Simulation summary

DFT-PBEsol predicts that FeCoPtPd (space group Pmmm) has a volume of 13.0 Å³/atom.
N12 gives Nb5W4Cr (space group P4/mmm) a volume of 16.2 Å³/atom.
DFT-PBE predicts that Sc$_2$Cr$_4$Ge$_5$ (space group Ibam) has a volume of 14.8 Å³/atom.
DFT (LDA) predicts that C$_8$H$_{24}$Al$_2$N$_2$ (space group P2$_1$/c) has a volume of 7.7 Å³/atom. As measured, C8H24Al2N2 (P21/c) has a volume of 9.71 Å³/atom (293 K, diffraction).
DFT-PBEsol predicts that Rb$_4$HfSe$_4$ (space group I-42m) has a volume of 47.9 Å³/atom.
rev-vdW-DF2 gives PtNb$_2$S$_6$ (space group P-1) (C2/m atomic arrangement) a volume of 19.3 Å³/atom.
DFT-r2SCAN predicts that CSi$_7$ (space group P-4m2) has a volume of 17.4 Å³/atom.
DFT-PBEsol predicts that AgCu4PdSn2 (space group Pmm2) has a volume of 14.9 Å³/atom.